DFT results

Within r2SCAN meta-GGA, Cu8Ti15WO40 (#1) (remark: the magnetic order is undecided) is found to have a site magnetic moment (max.) of 0.57 μ_B, a μ_0M of 0.10 T, an abs(P(E_F)) of 100 % and a min(E_non-FM) − E_FM of 0.0 meV per magnetic atom.
Within r2SCAN meta-GGA, a (010) slab of Y2HfN3 (#71) (remark: on (010), next to N and Y) is found to have an E_a(H2* dissociation, r2SCAN) of 0.37 eV, a DFT-r2SCAN reaction barrier for H2 dissociation starting from the free molecule and clean surface of 0.261 eV, a r²SCAN co-adsorption energy of adjacent H2 fragments of -0.10 eV and a TS energy for H2 bond scission calculated with the r2SCAN meta-GGA of 0.26 eV.
CdZnTeSe (R3m) was studied in HSE06 hybrid DFT, where its theoretical band gap equals 0.81 eV.
Within DFT-LDA, V5Ge3 (I4/mcm) (compare: elements) is found to have a V_LDA of 13.02 Å³/atom, a formation energy in the local density approximation of -0.436 eV per atom and a highest LDA on-site magnetic moment of 0.00 μ_B. Experimentally, it has a formation enthalpy of -331.8 kJ/mol (tetragonal, 298 K). Experimentally, V5Ge3 (P63/mcm) has a volume of 14.23 Å³/atom (diffraction).
Within r²SCAN+rVV10, Y3ZrN4 (#166) is found to have a magnetic moment per atom of 0.00 Bohr magnetons per atom.
A (110) slab of Lu2AuHg (#225) was studied in BEEF-vdW, on RPBE's structures, where its adsorption energy ΔE_H calculated with the BEEF-vdW functional equals -0.62 eV, its adsorption energy ΔE_ads of CO calculated with the BEEF-vdW functional equals -1.06 eV and its difference in adsorption energies (H minus CO) at the BEEF-vdW level equals 0.45 eV.
V5Ga2B2C (R-3m) was studied in r2SCAN meta-GGA, where its volume per atom equals 11.6 Å³/atom.
Hf3AlB8 (#191) was studied in DFT-LDA, where its mass density equals 9.73 g/cm^3, its decomposition energy ΔE_d (compound minus competing phases) equals 47 meV/atom and its density of states at the Fermi level equals 0.13 per eV per atom.
delafossite copper gallium oxide was studied in r2SCAN meta-GGA, where its modulus of rigidity equals 66 GPa and its E equals 177 GPa.
ZnIn2GeN4 (I-42m) was studied in the study of doping limits (r²SCAN, against HSE06's band edges), where its p-type pinning energy relative to the VBM equals 1.41 eV, its n-type Fermi-level pinning position below the conduction band edge equals -1.32 eV and its larger of the n-type and p-type doping limits equals 1.41 eV.
V3W4Mo4 (#139) was studied in r2SCAN meta-GGA, where its bulk modulus K equals 268 GPa.
Within r2SCAN meta-GGA, half-Heusler YPdSb (#216) is found to have a bulk modulus K of 96 GPa.
Within r²SCANh, Sr15MgGe16O48 (#8) is found to have a volume per atom of 10.8 Å³/atom.
Na3Sn4S8 (C2/m) was studied in r²SCAN+rVV10, where its modulus of rigidity equals 22 GPa and its E equals 55 GPa.
Within r²SCANh, NaBa16Cu15O24 (#8) is found to have a magnetic moment per atom of 0.00 Bohr magnetons per atom.
Within r2SCAN meta-GGA, TaVW (#107) is found to have a bulk modulus K of 232 GPa.
CrRh6Ga5 (#65) was studied in r2SCAN meta-GGA, where its mass density equals 10.36 g/cm^3, its decomposition energy ΔE_d (compound minus competing phases) equals -3 meV/atom, its E_coh per atom equals 4.84 eV per atom and its density of states at the Fermi level equals 0.33 per eV per atom.
ordered Mg0.5Cd0.5Te0.5S0.5 (#160) was studied in the study of doping limits (r²SCAN+rVV10, against HSE06's band edges), where its n-type Fermi-level pinning position below the conduction band edge equals -0.086 eV and its p-type pinning energy relative to the VBM equals -0.63 eV.
The Al self-interstitial (Al_{i}) in CoAl3 (#12) was studied in r2SCAN meta-GGA, where its binding energy (BE) of one additional Al atom equals 0.19 eV, its insertion voltage for a single Al atom equals 0.06 V, its lattice volume expansion due to a single aluminum interstitial equals 6.1 Å³ and its change in total magnetic moment of the cell on adding one Al atom equals 0.00 μ_B.
Within r²SCAN+U, a (111) slab of MgMo2O4 (#227) is found to have a ΔE_H* (anion site) of -0.39 eV.
RhSn6Ir3S6 (#148) was studied in HSE06 hybrid DFT, where its theoretical smallest valence-to-conduction band separation at the same k-point equals 1.12 eV and its theoretical band gap including spin-orbit coupling equals 1.15 eV.
The (102) surface of ThNi2Ge2 (I4/mmm) (no spin) was studied in r2SCAN meta-GGA, where its WF equals 3.78 eV.
alpha-OsP4 (P21/c) was studied in r²SCAN+rVV10, where its mass density equals 6.77 g/cm^3, its decomposition energy ΔE_d (compound minus competing phases) equals 16 meV/atom and its E_coh per atom equals 5.00 eV per atom. Measurements on OsP4 (P21/c) find a density of 6.78 g/cm³ (r (CdP4 type), 298 K, X-ray density).
A (0001) slab of Ti6CO2 (#162) was studied in r2SCAN meta-GGA, where its surface formation energy equals 1.99 J m-2.
Ca2Ge3O8 (C2/m) was studied in a hybrid's calculation of manganese's light (HSE06 ΔSCF on r²SCAN+U's structure, scaled to measurement), where its Mn²⁺ emission energy equals 2.105 eV.
Within band alignment in G0W0 (on r²SCAN's bands), the (110) surface of MgNbO4 (P-1) is found to have an E_vac − E_VBM at the G0W0 level of 7.64 eV and an electron affinity χ at the G_0W_0 level of 2.35 eV.
Within r²SCAN+rVV10, ordered MgTe0.25Se0.5S0.25 (#115) is found to have a volume per atom of 26.8 Å³/atom.
A (-113) slab of Rh2Pd13 (#2) was studied in RPBE, where its RPBE adsorption energy of CO equals -1.822 eV.
The (100) surface of Zn2GaO2N (Cmc21) was studied in r²SCAN+rVV10, where its surface formation energy equals 1.15 J m-2.
Within r²SCANh, Ga16Ge8OS7 (#1) (no spin) is found to have a mass density of 4.66 g/cm^3.
Within HSEsol, Ag8Ga7BTe8S8 (#1) is found to have a theoretical band gap of 1.66 eV.
HfRe2 (#194) was studied in r2SCAN meta-GGA, where its mass density equals 17.88 g/cm^3, its decomposition energy ΔE_d (compound minus competing phases) equals -129 meV/atom, its E_coh per atom equals 7.52 eV per atom and its density of states at the Fermi level equals 0.67 per eV per atom.